1. γ-InSe, +1% [0001] uniaxial strain: optB88-vdW volume 31.1 A^3/atom
2. TiRh (R-3m): PET-OMAD-S (machine-learned potential) volume 14.7 A^3/atom; vs measured: TiRh (P4/mmm): volume 14.95 Å³/atom (diffraction)
3. tetragonal TbFe4B4 (P4_2/n): PBE volume 10.2 A^3/atom
4. Sn3C2Ge (I-4m2): PBEsol volume 20.1 A^3/atom